Calculated properties

ScZrPdCu in F-43m by r2SCAN -> ΔHf -0.45 eV atom⁻¹
Zr2GeAs3 in P-4m2 by r2SCAN -> ΔHf -0.89 eV atom⁻¹
La8As3Se4 in C2/m by r2SCAN+rVV10 -> ΔHf -1.95 eV atom⁻¹
KHF in C2/m by r2SCAN+rVV10 -> ΔHf -1.93 eV atom⁻¹
SrY2In2 in P4/mbm by r2SCAN -> ΔHf -0.45 eV atom⁻¹
γ-In2S3 by r2SCAN+rVV10 -> ΔHf -0.74 eV atom⁻¹ [observed: In2S3 (I41/amd): formation enthalpy -355.8 kJ/mol, or -0.7375 eV/atom (298 K)]
Pd7As in Fm-3m by r2SCAN -> ΔHf -0.12 eV atom⁻¹
Ba2Pd6BP in R-3m by r2SCAN -> ΔHf -0.62 eV atom⁻¹
RbLi2CeI6 in R3 by r2SCAN+U -> ΔHf -1.56 eV atom⁻¹
Rh3PtGe4 in Pm by r2SCAN -> ΔHf -0.57 eV atom⁻¹
Mg2Zn11 in Pm-3 by r2SCAN -> ΔHf -0.08 eV atom⁻¹ [observed: formation enthalpy -116.5 kJ/mol, or -0.09286 eV/atom (298 K, acid solution calorimetry)]
TbRu4P12 in Im-3 by r2SCAN -> ΔHf -0.73 eV atom⁻¹